Calculations on a (111) slab of CoPt<sub>3</sub> (≈11 Å thick, Co → Fe substitution at the outermost Co sites) with HSE03 yield a calculated energy gap of 0.0 eV.
Calculations on a Se substitutional on Sb (SeSb) in SrCa<sub>8</sub>Sb<sub>6</sub> (R-3) (1/12 substitution) with TASK yield a calculated widest band gap in the vicinity of the Fermi level of 1.489 eV and a calculated highest occupied to lowest unoccupied eigenvalue gap of 0.000 eV.
With TASK, we obtain for a neutral missing Ga atom (VGa) in a sheet of RhGaSe<sub>3</sub> (cell size N<sub>atoms</sub> = 20) an IP of 5.6 eV.
With HISS, we obtain for the (11-20) surface of NaFeO6I (P312) (5.0 Å film) a max. atomic spin moment m<sub>s</sub> of 2.978 μ_B.
With DFT-PBEsol, we obtain for the (110) facet of Fe<sub>3</sub>Co<sub>2</sub>Pd (P4/mmm) (7.7 Å thick film) a mean NN distance of 2.398 angstrom, a slab thickness d between the centres of the outermost atoms of 5.933 angstrom and a minimum nearest-neighbour distance of 2.322 angstrom.
Calculations on a C substitutional on N (CN) (site 2 of 3) in In<sub>4</sub>N<sub>3</sub>P (Pm) (1/12 substitution) with DFT (LDA) yield a calculated highest occupied to lowest unoccupied eigenvalue gap of 0.000 eV.
With rVV10, we obtain for a Bi substitutional on Te (BiTe) (site 2 of 2) in ordered GaTe<sub>0.25</sub>Se<sub>0.625</sub>S<sub>0.125</sub> (P1) (1/4 substitution) a substitutional energy of 1.1 eV.
Calculations on strontium monoaluminate (C2) with DFT-PBEsol yield a volume of 14 Å3/atom. In experiments on SrAl2O4 (P21), the volume is 13.71 Å³/atom (diffraction).
With BEEF-vdW, we obtain for Si2OSe3 (C2/m) a calculated energy gap of 2.3 eV.
Calculations on Ba2NiSbO6 (Fm-3m) with DFT-PBEsol yield a calculated energy gap of 0.0 eV.
With PET-OMat-S (machine-learned potential), we obtain for a Ni substitutional on Ag (NiAg) (site 2 of 3) in Ag<sub>5</sub>Cu<sub>4</sub> (C2/m) (1/20 substitution) a substitutional energy of 0.4 eV.
With PBEsol+U, we obtain for a neutral missing vanadium atom (Va<sub>V</sub>) in NbVO<sub>5</sub> (P4/nmm) (cell size N<sub>atoms</sub> = 28) a net μ<sub>spin</sub> per cell of 5 μ_B and a max. atomic spin moment m<sub>s</sub> of 1.109 μ_B.